formula & symmetry & case & method & remark & result & lab value \\
\hline
Au2BiScSe4 & Amm2 & - & vdW-DF-cx & - & volume 27 Å³ per atom & - \\
TlMoF6 & R-3, #148 & - & PBEsol+SOC & - & magnetic moment 0.1 μB per atom & - \\
Ga4InN2As3 & R3m, #160 & +2.4% [11-20] uniaxial strain & N12 & - & energy relative to the unstrained cell 1.160 meV/atom; uniaxial stress, positive in tension 1.327 GPa & - \\
Sb2O2Se & Immm, #71 & pressurized to 0.5 GPa & DFT (PBEsol) & - & volume 20 Å³ per atom & - \\
MgPb2Se3 & Immm, #71 & under biaxial strain of +1% in the (001) plane & DD-r2SCANH & - & calculated smallest direct gap 1.747 eV & - \\
Hf2CoAl3 & Cmmm & - & DFT (PBEsol) & - & density of states within about 0.2 eV of the Fermi level 0.743 states/eV per atom & - \\
CePtSi & P63/mmc & - & SevenNet-0 (machine-learned potential) & - & bulk modulus 110 GPa & - \\
Al2PSb & Ama2 & - & hybrid DFT (HSE06) & - & energy relative to the I-42d order 27.65 meV/atom & - \\
BiSeI & P2_1/m, #11 & (100) biaxial strain, ε∥ = +1%, ε⊥ = 0 & mBEEF & - & electron effective mass 0.29 electron masses & - \\
Ga3AgCa & I4mm, #107 & - & DFT (PBEsol) & - & density of states within about 0.2 eV of the Fermi level 0.347 states/eV per atom & - \\
SrMnAgP & P4/nmm & - & DFT (PBEsol) & - & bulk modulus 71 GPa & - \\
Pt & R-3m, #166 & - & DFT (r2SCAN) & - & density of states within about 0.2 eV of the Fermi level 1.695 states/eV per atom; mean Fermi velocity 3.830 10⁵ m/s & - \\
Ag3AsSe3 & R3c & +0.75% biaxial strain in the (0001) plane & DFT (PBEsol) & - & hole mass (harmonic mean over directions) 0.345 m_e; energy relative to the unstrained cell 0.394 meV/atom; mean in-plane stress, positive in tension 0.404 GPa & - \\
CdAsP & C2, #5 & - & DFT (LDA) & - & formation energy 0.0 eV per atom & - \\
GaSr2P2O8F2 & P2_1/c, #14 & under biaxial strain of -0.75% in the (001) plane & DFT (PBEsol) & - & volume 13 Å³ per atom & - \\
Fe4UC4 & I4/m, #87 & - & DFT (r2SCAN) & doubtful; without LO-TO splitting & highest zone-center phonon 654 cm⁻¹ & - \\
MoCr7 & I4/mmm & at 6 GPa & MACE-MPA-0 (machine-learned potential) & - & bulk modulus 255 GPa & - \\
Ga2Fe6N & P4/mmm, #123 & - & DFT (r2SCAN) & - & magnetic moment 1.6 μB per atom & - \\
AuSr2P & R3m, #160 & - & DFT (PBEsol) & - & bulk modulus 34 GPa & - \\
Y2Pt3PdCd2 & P3m1 & - & N12 & - & formation energy -0.8 eV per atom & - \\
ZrPo & P63/mmc & +0.5% uniaxial strain along [1-100] & DFT (PBEsol) & without LO-TO splitting & highest zone-center phonon 175 cm⁻¹ & - \\
SnGe3Se2Te2 & R3m & -2.25% uniaxial strain along [1-100] & rev-vdW-DF2 & - & volume 26 Å³ per atom & - \\
AlAgGeS4 & I-4, #82 & -2% [001] uniaxial strain & PET-OMAD-S+D3(BJ) (machine-learned potential) & - & volume 21 Å³ per atom & - \\
Al2Mo3 & P4/mbm, #127 & pressurized to 10 GPa & DFT (r2SCAN) & - & volume 15 Å³ per atom & - \\
antifluorite Li2S & Fm-3m & - & DFT (PBEsol) & - & lattice constant a 5.655 Å; density 1.688 g/cm³; mean distance to the nearest neighbour 2.449 Å; shortest distance from Li to another atom 2.449 Å & a = 5.71 Å (fluorite, X-ray diffraction), density 1.66 g/cm³ (given as specific gravity) \\
CuNi6Ge & P-6m2, #187 & - & DFT (LDA) & - & magnetic moment 0.1 μB per atom & - \\
YPd2Mg3 & P6/mmm & - & HSE03 & without LO-TO splitting & highest zone-center phonon 416 cm⁻¹ & - \\
CdPd5Sb & P4/mmm, #123 & - & revTPSS & - & density of states within about 0.2 eV of the Fermi level 0.367 states/eV per atom & - \\
PdVTa4 & Amm2, #38 & +1% [100] uniaxial strain & DFT (r2SCAN) & - & density of states within about 0.2 eV of the Fermi level 0.857 states/eV per atom; energy relative to the unstrained cell 0.792 meV/atom; uniaxial stress, positive in tension 1.531 GPa & - \\
In4CdSb4Se & R3m, #160 & - & DFT (r2SCAN) & - & formation energy -0.3 eV per atom & - \\
Po & R-3m & - & DFT (LDA) & doubtful & volume 36 Å³ per atom & volume 36.61 Å³/atom (diffraction) \\
WCo4Cu & F-43m & - & SevenNet-l3i5 (machine-learned potential) & - & bulk modulus 298 GPa & - \\